First-principles data

indium sulfide (space group R-3m) by optB88-vdW -> V/N 23 A^3/atom [measured: In2S3 (R-3c): volume = 21.83 Å³/atom (diffraction)]
IrAgCd4In2 (space group R3m) by GGA-PBEsol -> density of states within about 0.2 eV of the Fermi energy 0.356 states/eV per atom
ZnCdSnO3 (space group P4mm) by rev-vdW-DF2 -> V/N 16 A^3/atom
lead metagermanate (space group R32) by GGA-PBE -> frequency of the lowest Γ-point optical mode (negative values denote imaginary frequencies) -48.44 cm-1
chalcopyrite silver indium sulfide, (110)-plane biaxial strain: -2% by r²SCAN -> cell length a 5.904 angstrom, c-axis length 11.10 angstrom, volumetric mass density 4.927 g/cm³, average nearest-neighbor distance 2.486 angstrom, shortest Ag–neighbor distance in the first coordination shell 2.545 angstrom, longest Ag–neighbour distance in the first coordination sphere 2.549 angstrom [measured: unstrained AgInS2 (chalcopyrite, I-42d): density = 5 g/cm³ (low-temperature form); unstrained AgInS2 (I-42d): a = 5.876, c = 11.198 Å (diffraction)]
platinum(II) sulfide (space group P4_2/mmc), (001)-plane biaxial strain: +2% by optB88-vdW -> frequency of the lowest Γ-point optical mode (negative values denote imaginary frequencies) 98.63 cm-1
ordered GaAs0.5Sb0.5 (space group P-4m2), under 2 GPa by GGA-PBEsol -> volume change -3.102 %
ordered Na0.5Li0.5TaO3 (space group R3), (10-10) plane strained biaxially by -3%, remaining dimensions unchanged by AM05 (remark: doubtful) -> CBM effective mass 0.81 m_e